We ran DFT (PBE) on rocksalt HRb (Fm3̄m, cubic) and found that its mean atomic volume is 26 Å^3/atom. Measurements on it find a volume of 27.35 Å³/atom (298 K, diffraction). When CaSeO3 (Pnma) is calculated with revPBE, the calculated band-gap energy is 4.2 eV. We ran PET-OMat-S (machine-learned potential) on Ta4CuPt3Al8 (Immm) (remark: doubtful: the cell and its end members may not have kept one structure) and found that its ΔE_mix vs. I4/mmm TaCuAl₂ and I4/mmm TaPtAl₂ is 4.977 meV atom⁻¹. We ran DFT (PBE) on a (112̄0)-oriented surface of trigonal AlInPSb (P3m1, trigonal) (8.5 Å thin film) and found that its E_vac − E_VBM is 4.9 eV. When a neutral Ta antisite on the Si site (Ta_{Si}) (next to 3 Nb, 9 Si and 2 Ta) in orthorhombic Ta₂NbSi₆ (tantalum niobium silicide) (C222, orthorhombic) (36-site supercell, all Δμ = 0 relative to the elemental phases) is calculated with RPBE (remark: doubtful: it includes the strain energy of another functional's geometry), the energy of formation is 2.4 eV. We ran DFT (PBE) on Ge incorporated on the Si sublattice (Ge_{Si}) (next to 1 Mo, 5 Si and 4 W) in orthorhombic ordered W₀.₇₅Mo₀.₂₅Si₂ (Pmmm, orthorhombic) (1 out of 16) and found that its energy of substitution is 0.7 eV. We ran DFT (PBE) on Cd incorporated on the Al sublattice (Cd_{Al}) in hexagonal Cu₂GaAlO₄ (copper gallium aluminum oxide) (P6̄m2, hexagonal) (16.7% Cd-doped) (remark: doubtful) and found that its total spin magnetic moment of the cell is 0.262 μ_B and its largest atomic spin magnetic moment is 0.042 μ_B. We ran DFT (PBE) on Ga substituting for Pb (site 2 of 2) in Pb3Se2Te (C2/m) (1 in 15) and found that its calculated maximum gap around the Fermi energy is 0.419 eV and its calculated gap between the highest occupied and lowest unoccupied levels is 0.000 eV.